Calculations on Ti2CuAs4 in P-4m2 with DFT (PBEsol) yield a density of states N(E) averaged over approximately EF ± 0.2 eV of 0.398 states/eV per atom, a VRH shear modulus G of 48.89 GPa, a Young's modulus (Voigt–Reuss–Hill average) of 128.6 GPa, a second-order elastic constant C11 of 185.0 GPa, a second-order elastic constant C12 of 100.0 GPa and a second-order elastic constant C13 of 90.54 GPa.
Calculations on SnZn2Cs4Si in Amm2 with DFT (r2SCAN) yield a lowest Γ-point phonon frequency excluding acoustic modes (imaginary reported as negative) of 30.59 cm⁻¹.
Measurements on unstrained TeO2 (P41212) find a refractive index of 2.35. Calculations on alpha-TeO2 in P41212 ((110) biaxial strain, ε = -1%) with HSE06+BSE yield a binding energy of the lowest Q = 0 exciton of 0.363 eV and a refractive index at 589 nm including excitonic effects of 2.542.
With hybrid DFT (HSE06), we obtain for PbSiCSn in R3m a density of states N(E) averaged over approximately EF ± 0.2 eV of 0.267 states/eV per atom and an average band velocity magnitude at EF of 9.599 10⁵ m/s.
With HISS, we obtain for ZnCu2Sc in Fm-3m an average volume per atom of 14.9 Å3/atom.
With PET-OMAD-S (machine-learned potential), we obtain for stannite HgCu2GeS4 in I-42m ((110) biaxial strain, ε = +1%) (remark: without LO-TO splitting) a maximum zone-center phonon frequency (no LO-TO splitting) of 357 cm⁻¹.
Calculations on In2ScGaN4 in Cmmm with evGW@r²SCAN yield a calculated Eg^dir of 1.839 eV.
Calculations on AgH in P63/mmc with HISS yield a lowest Γ-point phonon frequency excluding acoustic modes (imaginary reported as negative) of -1187 cm⁻¹.
With LAK, we obtain for Ge5SSe2Te2 in R3m a calculated Eg^dir of 0.709 eV.
Calculations on AuLiSi2 in P-6m2 with DFT (r2SCAN) yield a ρ of 3.467 g/cm^3, a mean nearest-neighbour distance of 2.326 Å, a cell parameter a of 4.635 Å, a c of 6.696 Å and an average distance from the Si site to its first coordination shell of 2.060 Å.
Calculations on SnCoCuAu in P3m1 (at p = 15 GPa) with HSEsol yield a density of states N(E) averaged over approximately EF ± 0.2 eV of 0.260 states/eV per atom and an average band velocity magnitude at EF of 6.670 10⁵ m/s.
With DFT (PBEsol), we obtain for Fe2CaBa3S9 in P3m1 (remark: not the ground state) a density of states N(E) averaged over approximately EF ± 0.4 eV of 0.838 states/eV per atom and a largest local magnetic moment (spin contribution) of 1.925 μ_B.
With optPBE-vdW, we obtain for SnSi4Ge2C in Pm ((001) biaxial strain, ε = +2%) a density of states N(E) averaged over approximately EF ± 0.2 eV of 0.121 states/eV per atom, an energy relative to the unstrained structure of 8.166 meV atom⁻¹ and an average in-plane stress (tensile positive) of 3.167 GPa.
Experiment gives unstrained BaO (Fm-3m) a highest zone-centre phonon of 146 cm⁻¹ (infrared TO mode). With DFT (PBEsol), we obtain for NiAs-type BaO in P63/mmc (+2% biaxial (10-10) strain at constant perpendicular cell length) (remark: without LO-TO splitting) a maximum zone-center phonon frequency (no LO-TO splitting) of 407 cm⁻¹.
With hybrid DFT (HSE06), we obtain for Ga5PtSc3 in P-62m a lowest Γ-point phonon frequency excluding acoustic modes (imaginary reported as negative) of 98.07 cm⁻¹.
Calculations on ZnBaO2 in R-3m with hybrid DFT (HSE06) yield an E_f of -2.01 eV per atom.
Calculations on BeMg3Se4 in P-43m with PET-OMAD-S (machine-learned potential) yield a compression modulus of 52 GPa.
Calculations on SnPbAg2S2Se2 in C2 with DFT (r2SCAN) yield an E_f of -0.39 eV per atom.
Calculations on ZnSnMg4O6 in P-3m1 with SevenNet-0+D3(BJ) (machine-learned potential) (remark: without LO-TO splitting) yield a maximum zone-center phonon frequency (no LO-TO splitting) of 614 cm⁻¹.
With r²SCAN+SOC, we obtain for AlZn4Cu2Si in P-6m2 a density of states N(E) averaged over approximately EF ± 0.2 eV of 0.271 states/eV per atom.
With DFT (PBEsol), we obtain for Ga3In2As4Sb in R3m a lowest Γ-point phonon frequency excluding acoustic modes (imaginary reported as negative) of 28.30 cm⁻¹, a Tr(κL)/3 at room temperature of 5.753 W/mK, a κ_lat ⊥ c at room temperature of 6.950 W/mK and an average lattice thermal conductivity of the isotopically pure crystal at room temperature of 5.792 W/mK.
Calculations on AgLiTeBr6 in R3 with DFT-LDA yield a compression modulus of 31 GPa.
Calculations on Ge2In2S5 in P-3m1 with rVV10 yield a second-order elastic constant C33 of 40.99 GPa, a second-order elastic constant C44 of 13.39 GPa and a polycrystalline Poisson's ratio ν (Hill average) of 0.299.
Measurements on NbKO3 (orthorhombic perovskite, Amm2) find a highest zone-centre phonon of 600 cm⁻¹ (ceramic, 300 K, Raman). With DFT (r2SCAN), we obtain for tetragonal NbKO3 (remark: without LO-TO splitting) a maximum zone-center phonon frequency (no LO-TO splitting) of 618 cm⁻¹.